Task: estimate the PBE result for Ge (germanium) [Cmcm, No. 63].
Answer: atomic volume 26.1 Å^3/atom
Measurements on Ge (Fd-3m) find a volume of 22.63 Å³/atom (diffraction).

Q: What does PBE give for Cs2LiAlI6 [P4/mmm, No. 123]?
A: The atomic volume is 41.9 Å^3/atom.

Task: estimate the PBEsol result for Ge7Si5 [P3m1, No. 156].
Answer: atomic volume 21.7 Å^3/atom

Task: estimate the PET-OMat-S (machine-learned potential) result for Sn4SeTe3 [P4/mmm, No. 123].
Answer: atomic volume 31.7 Å^3/atom

Q: What does PBE+D3(BJ) give for WSeTe [P-3m1]?
A: The atomic volume is 21.9 Å^3/atom.

Q: What does PBEsol give for In5N2As3 [R3m, No. 160] (+1.6% uniaxial strain along [0001])?
A: The atomic volume is 22.8 Å^3/atom.

Task: estimate the AM05 result for PbBi2Te4 [I-4m2, No. 119].
Answer: atomic volume 35.6 Å^3/atom

Q: What does vdW-DF-cx give for C40 VSi2 [P6422]?
A: The atomic volume is 12.7 Å^3/atom.
In the lab, it shows a volume of 12.82 Å³/atom (diffraction).

Task: estimate the MACE-MPA-0 (machine-learned potential) result for Mo2Ir2NiSi4 [P3m1, No. 156].
Answer: atomic volume 15.7 Å^3/atom

Task: estimate the PBE+D3(BJ) result for Cs3BiCl6 (cesium hexachlorobismuthate(III)) [Fm-3m, No. 225].
Answer: atomic volume 41.8 Å^3/atom
Experimentally, Cs3BiCl6 (C2/c) has a volume of 36.04 Å³/atom (diffraction).

Task: estimate the PET-MAD-S 1.6 (machine-learned potential) result for PbGe [F-43m, No. 216].
Answer: atomic volume 32.3 Å^3/atom

Q: What does PET-OMat-S (machine-learned potential) give for NbCoAl [Amm2, No. 38]?
A: The atomic volume is 14.2 Å^3/atom.